Simulation summary

We ran DFT (r2SCAN) on the (10$\bar{1}$0) surface of Zr$_3$O (space group R32) and found that its work function Φ is 3.10 eV.

We ran HSE06+D3 on K2ZnTe2 (space group Ibam) and found that its magnetic moment per atom is 0.00 Bohr magnetons per atom.

When Bi$_3$OTe$_3$ (space group P6$_3$/m) is calculated with HSE06 with spin-orbit coupling, the SOC-induced band gap narrowing (HSE06) is 0.00 eV.

We ran r2SCAN+rVV10 on Ca5Hg3 (space group I4/mcm) and found that its magnetic moment per atom is 0.00 Bohr magnetons per atom.

When Ho4OsTe (space group Pnma) is calculated with r2SCAN+rVV10, the ΔE$_f$ is -0.73 eV/atom.

We ran DFT (r2SCAN) on B-Gd$_2$O$_3$ and found that its magnetic moment per atom is 0.00 Bohr magnetons per atom.

We ran r2SCAN+rVV10 on Ca$_2$Bi$_2$Se$_5$ (space group P$\bar{3}$m1) and found that its ΔE$_f$ is -1.27 eV/atom.

When Ca$_4$ZnO$_5$ (space group R$\bar{3}$m) is calculated with r2SCAN+rVV10, the shear modulus is 61 GPa and the Young's modulus of elasticity is 159 GPa.

We ran hybrid DFT (HSE06) on CsCuO2 (space group Cmcm) and found that its calculated lowest direct bandgap is 3.34 eV, its calculated band gap with SOC is 3.07 eV, its density is 4.29 g/cm3 and its energy relative to competing phases is -32 meV/atom.

We ran DFT (r2SCAN) on Nd$_2$PtO$_4$ (space group I4/mmm) and found that its density is 9.07 g/cm3 and its energy relative to competing phases is 84 meV/atom.

We ran r2SCANh on Ag$_{16}$Cu$_8$P$_8$TeS$_{31}$ (space group P1) and found that its magnetic moment per atom is 0.00 Bohr magnetons per atom.

Experiment gives TaBO4 (I41/amd) a volume of 8.82 Å³/atom (diffraction). When TaBO$_4$ (space group I4$_1$/amd) is calculated with hybrid DFT (HSE06), the average volume per atom is 8.8 Å³ per atom.

When Li$_4$F$_3$ (space group P4/mmm) is calculated with DFT (r2SCAN) (remark: the magnetic order is undecided), the magnetic moment per atom is 0.07 Bohr magnetons per atom.

When BaCaSi (space group Pnma) is calculated with DFT (r2SCAN), the density is 3.44 g/cm3, the energy relative to competing phases is -39 meV/atom and the E$_{coh}$ per atom is 3.46 eV/atom.

We ran r2SCAN+rVV10 on Na$_2$Ti$_2$Sb$_2$O (space group I4/mmm) (no spin) and found that its density is 4.75 g/cm3, its E$_{coh}$ per atom is 4.18 eV/atom and its N(E$_F$) is 0.586 per eV per atom.

Experiment gives LuRhGe (Pnma) a volume of 17.73 Å³/atom (diffraction). When LuRhGe (space group Pnma) is calculated with DFT (r2SCAN), the average volume per atom is 17.8 Å³ per atom.